1. TaScMg2O6 (R3), (0001) biaxial strain, ε = -0.75%: r2SCAN+rVV10 energy relative to the unstrained cell 1.434 meV/atom, mean in-plane stress, positive in tension -2.832 GPa
2. FeRhTa (P6_3/mmc): WC density of states within about 0.2 eV of the Fermi level 0.672 states/eV per atom
3. sulfur (C222_1), (001) biaxial strain, ε = -0.75%: r2SCAN+D3(BJ) volume 24 Å³ per atom; vs observed: unstrained S (Fddd): volume = 25.32 Å³/atom (diffraction)
4. PdSc5 (C2/m): PET-MAD-S 1.6 (machine-learned potential) lowest optical phonon at the zone centre (negative if imaginary) 80.86 cm⁻¹